DFT (r2SCAN) gives orthorhombic Rh<sub>2</sub>Ni<sub>3</sub> (space group Immm) (-1.5% biaxial strain in the (100) plane) a lowest optical phonon at the zone centre (negative if imaginary) of 108.6 cm⁻¹.

DFT (r2SCAN) gives hexagonal NiSi (nickel monosilicide) (space group P6<sub>3</sub>/mmc) a density of states within about 0.2 eV of the Fermi level of 0.402 states/eV per atom and a mean Fermi velocity of 7.711 10⁵ m/s.

DFT (r2SCAN) predicts that monoclinic LiTa<sub>2</sub>NbO<sub>8</sub> (space group C2) has a static permittivity of 27.8.

BEEF-vdW predicts that tetragonal Rh<sub>2</sub>PdZn<sub>3</sub> (space group P4/mmm) has a density of states within about 0.2 eV of the Fermi level of 0.435 states/eV per atom.

DFT (r2SCAN) gives tetragonal InHCl (space group I4/mmm) (remark: doubtful: two programs disagree under PBEsol) a birefringence (extraordinary less ordinary index) of -0.212.

DFT (r2SCAN) predicts that hexagonal SrAg<sub>5</sub> (space group P6/mmm) (on the lattice of SrMg5) has a calculated band gap of 0.00 eV.

DFT (r2SCAN) predicts that rhombohedral YZrSb<sub>2</sub> (space group R-3m) (remark: without LO-TO splitting) has a top optical phonon of 196 cm⁻¹.

DFT (r2SCAN) predicts that CuPt-ordered In<sub>0.5</sub>Ga<sub>0.5</sub>As has a volume of 25.6 Å³ per atom.

r2SCAN+D3(BJ)+SOC gives CuO (space group Pnma) a volume of 9.8 Å³ per atom. Experiment gives CuO (C2/c) a volume of 10.11 Å³/atom (diffraction).

LDA (VWN) gives tetragonal Co<sub>2</sub>PdPt<sub>5</sub> (space group I4/mmm) (-1.2% uniaxial strain along [001]) a density of states within about 0.2 eV of the Fermi level of 1.470 states/eV per atom, a spin polarisation near the Fermi level of -46.55 % and a largest spin moment on one atom of 1.926 μB.

DFT (LDA) gives tetragonal Sr<sub>2</sub>CaSbBr<sub>3</sub> (space group P4/mmm) (remark: doubtful: it includes the strain energy of another functional's geometry) an energy of formation of -1.92 eV per atom.

DFT (r2SCAN) predicts that monoclinic AgSi (space group P2<sub>1</sub>/m) has an energy of formation of 0.34 eV per atom.